First-principles data

PBE-1/2 gives ZnAl3TiN5 [P63mc] an excess of the least direct gap over the band gap in PBE-1/2 of 0.27 eV.
PBE gives LaMgZn2 [Fm-3m] a net moment of 0.00 μB/atom.
r2SCAN+U gives MgNi2Cl6 [Fdd2] an energy of formation of -1.38 eV/atom.
r2SCAN+D4 predicts that SbAsF8 [P21/m] has a lattice energy of 126.9 kJ/mol.
r2SCAN gives LuPdGe [Imm2] an energy to give off solid Lu of 2.06 eV per atom.
r2SCAN+rVV10 predicts that NaCaSb [P63/mmc] has a bulk modulus of 35 GPa.
r2SCAN gives CaNiAs [P63/mmc] a shear modulus of 41 GPa and a Young's modulus of 106 GPa.
HSE06 gives Cs2LiIrCl6 [P-3m1] a theoretical band gap of 3.56 eV.
r2SCAN gives Ba2TiNbO6 [Fm-3m] an energy of formation of -3.28 eV/atom.
PBE predicts that tetragonal TlInTe2 [I4/mcm] has a net moment of 0.00 μB/atom.
PBE gives Be(H2PO2)(OH) [I212121] a theoretical band gap of 4.64 eV.
r2SCAN+U predicts that SrV2(P2)(PO4)2 [C2/m] has a density of 3.14 g/cm³ and an energy above competing phases of 286 meV/atom.
r2SCAN predicts that the (101) surface of HfIrPd2 [P4/mmm] has a surface energy of 2.33 J/m2.
r2SCAN+rVV10 gives K2CoMn2S4 [Ibam] a volume of 21.9 Å³/atom.
PBE predicts that CaCu5-type YCu5 has a net moment of 0.00 μB/atom.
r2SCAN+U gives EuRhPt [Imma] an energy of the trivalent state above the divalent one of 0.38 eV per ion and a shrinkage in volume from the divalent to the trivalent state of 2.8 %.
r2SCAN predicts that NH4I [P-43m] has a volume of 13.5 Å³/atom.
r2SCAN predicts that VMoCr2Ge [R3m] has a net moment of 0.00 μB/atom.
r2SCAN gives LiCuF4 [Cmc21] a volume of 11.5 Å³/atom.
r2SCAN gives KGeBr3 [P213] a bulk modulus of 11 GPa.
r2SCAN+rVV10 gives Be2As2O7 [Imm2] a volume of 11.1 Å³/atom.
r2SCAN+rVV10 predicts that Li3CaMnN3 [R-3] has a theoretical least direct gap of 1.51 eV. When Li3CaMnN3 (R-3) is measured, the band gap is 1.19 eV (powder, diffuse reflectance).
r2SCAN predicts that LiRh [Pm-3m] has an energy of formation of 0.07 eV/atom.
PBE predicts that Zr4Ni5Sn4 [P-43m] has a net moment of 0.00 μB/atom.